Calculated properties

MgO / GW (G0W0@PBE) / computed band gap 7.34 eV; vs experiment: band gap 7.8 eV (magnesia)
InGaP2 in Pmn21, (100) surface, 6.0 Å film / DFT-PBEsol / computed band gap 1.09 eV; vs experiment: bulk InGaP2 (alloy, F-43m): band gap 1.9 eV (295 K)
MnP-type PtSi, (010) surface plane, slab thickness = 3.6 Å / PBE+rVV10L / computed band gap 0.00 eV; vs experiment: bulk PtSi (B31, Pnma): band gap 0 eV (a metal, no gap)
HfZr in P-6m2 / WC / computed band gap 0.00 eV
delta′-NbN in P63/mmc, #194, (10-10) surface plane, slab thickness = 12.9 Å / optB86b-vdW / computed band gap 0.00 eV; vs experiment: bulk NbN (δ, cubic, Fm-3m): band gap 0 eV (a metal, no gap)
SbBr3 in C2/m, #12 / optB88-vdW / computed band gap 2.13 eV
WMoN2 in Pmm2, #25, (110) surface plane, slab thickness = 9.1 Å / DFT-r2SCAN / computed band gap 0.00 eV
AlAs / HSEsol / computed band gap 2.04 eV; vs experiment: band gap 2.17 eV (298 K)
Al2PAs in P-4m2, #115 / PBE+D4 / computed band gap 1.25 eV
Zr2NiPdSn2 in P-4m2 / DFT-r2SCAN / computed band gap 0.29 eV
rhombohedral YOF, (0001) surface plane, slab thickness = 6.3 Å / DFT-PBEsol / computed band gap 4.75 eV; vs experiment: bulk YOF (R-3m): band gap 7.2 eV (powder)
TiO2, (001) film, about 9 Å thick, with S for the outermost O / DFT-HSE06 / computed band gap 3.18 eV
Ta2TiC3 in P-3m1, #164 / DFT-r2SCAN / computed band gap 0.00 eV
orthorhombic CsAgCl2, (001) surface plane, slab thickness = 8.7 Å / RPBE+D3(BJ) / computed band gap 2.82 eV; vs experiment: CsAgCl2 (Cmcm): optical gap 4.38 eV (powder, indirect, microcrystals grown with NaCl additive (Na/Ag = 0.5), Tauc plot)
Ag3Cl2F in I4/mmm, #139 / DFT-PBEsol / computed band gap 0.47 eV
CrPtTe2 in P-3m1 / DFT (LDA) / computed band gap 0.00 eV
LaYGeI2 in R3m, #160, freestanding sheet, 2 ML / DFT-HSE06 (remark: doubtful: the run may have ended in a false, metastable or unconverged electronic or spin state) / computed band gap 0.26 eV
sinoite (Si2N2O) / DFT-PBE / computed band gap 4.93 eV
ZnCd2S3 in Cmc21 / PBE0@PBE / computed band gap 3.19 eV
Hf6Al2CN in C2/m, #12, (110) surface plane, slab thickness = 12.7 Å / revPBE / computed band gap 0.00 eV
MoWSi4 in Cmmm, #65 / DFT-PBE / computed band gap 0.00 eV
hexagonal FeSe in P63/mmc, (11-20) surface, 7.7 Å film / DFT (LDA) / computed band gap 0.00 eV
Si, (001) surface plane, 4.1 Å film with H-terminated surfaces / DFT-PBE / computed band gap 2.34 eV; vs experiment: bulk Si (cubic, Fd-3m): band gap 1.12 eV (298 K)
Bi2Sb2Se3Te3 in Pm, #6, freestanding sheet, 2 ML / PBEsol+D3(BJ) / computed band gap 0.43 eV
Co6NiRuSi16 in Fm-3m, #225 / DFT-PBEsol / computed band gap 0.00 eV
SiGeO4 in P63mc, #186 / DFT (LDA) / computed band gap 3.91 eV
Mg4TeSe3 in R3m, #160 / SCAN / computed band gap 2.07 eV
ZnSnPAs in R3m, #160, (11-20) surface plane, slab thickness = 4.1 Å / DFT-PBE / computed band gap 1.14 eV
Ga2NAs in P-4m2 / DFT-HSE06 / computed band gap 0.00 eV
MgZnF4 in I41md, #109 / HSE06@PBE / computed band gap 7.25 eV
MgPbO2 in P4mm / PBE0@PBE / computed band gap 3.35 eV
Si5GeN8 in Pm / PBE0@PBE / computed band gap 6.32 eV